At the SCAN+rVV10 level, WO3 (space group P-421m) shows a V/N of 13.9 Å3/atom. Experiment gives WO3 (P21/c) a volume of 13.24 Å³/atom (diffraction).